Simulation summary

[HSE06 hybrid DFT] Y2MoWO8 (C2) (remark: doubtful): calculated band gap = 1.2 eV
[DFT (PBEsol)] NiRhZn4 (I4/mmm): density of states within about 0.2 eV of the Fermi level = 0.370 states/eV per atom, shear modulus (Hill average) = 52.48 GPa, Young's modulus (Hill average) = 137.5 GPa, Drude plasma energy (mean over directions) = 5.971 eV, Drude plasma energy (in the basal plane) = 6.537 eV, Drude plasma energy (along c) = 4.637 eV
[G0W0+BSE] AlN (F-43m), +1.5% uniaxial strain along [001]: refractive index at 589 nm with excitons = 2.182; vs experiment: unstrained AlN (P63mc): refractive index 2.1 (infrared)
[PBEsol+D3(BJ)] In (I4/mmm), +2% uniaxial strain along [001]: density of states within about 0.2 eV of the Fermi level = 0.408 states/eV per atom, mean Fermi velocity = 16.09 10⁵ m/s, Drude plasma energy (mean over directions) = 10.89 eV, Drude plasma energy (in the basal plane) = 10.73 eV, Drude plasma energy (along c) = 11.22 eV, resistivity times mean free path, ρλ (mean over directions) = 7.055 10⁻¹⁶ Ω m²; vs experiment: unstrained In (I4/mmm): plasma energy 10.9 eV (unrestricted Drude plus two-Lorentz fit)
[DFT-LDA] W3Te5Se (Cm), on the lattice of W3Te5S: calculated band gap = 0.9 eV
[DFT (PBEsol)] LaYMo2N6 (Pm): calculated smallest direct gap = 1.173 eV
[HSE06 hybrid DFT] AlRbBrCl5 (P1) (remark: doubtful: it includes the strain energy of another functional's geometry): energy of mixing from RbAlBr6 and RbAlCl6 in the P1 structure = -53.42 meV/atom
[r2SCAN meta-GGA] K6Au4BrCl (I4/mmm): formation energy = -0.9 eV per atom
[HSE06 hybrid DFT] Mg2Au2Ga (C2/m): density of states within about 0.4 eV of the Fermi level = 0.243 states/eV per atom, highest zone-centre vibration of the computed cell = 274.9 cm⁻¹
[HSE06+BSE] Li2O (Pnma), -1% uniaxial strain along [010]: binding energy of the lowest direct exciton = 0.965 eV, energy of the lowest bright exciton = 6.647 eV, refractive index at 589 nm with excitons = 1.807; vs experiment: unstrained Li2O (Fm-3m): refractive index 1.644 (at 589 nm, handbook value)
[r2SCAN meta-GGA] Co3Ta (I4/mmm): density = 12.26 g/cm³, mean distance to the nearest neighbour = 2.549 Å, lattice constant a = 3.604 Å, lattice constant c = 7.458 Å, mean distance from the Co site to its 12 nearest neighbours = 2.578 Å; vs experiment: Co3Ta (α, Cu3Au type, Pm-3m): density 12.25 g/cm³ (X-ray density, metastable phase, X-ray diffraction)
[SevenNet-l3i5 (machine-learned potential)] GaCu2Ti (P4/mmm): lowest optical phonon at the zone centre (negative if imaginary) = 109.4 cm⁻¹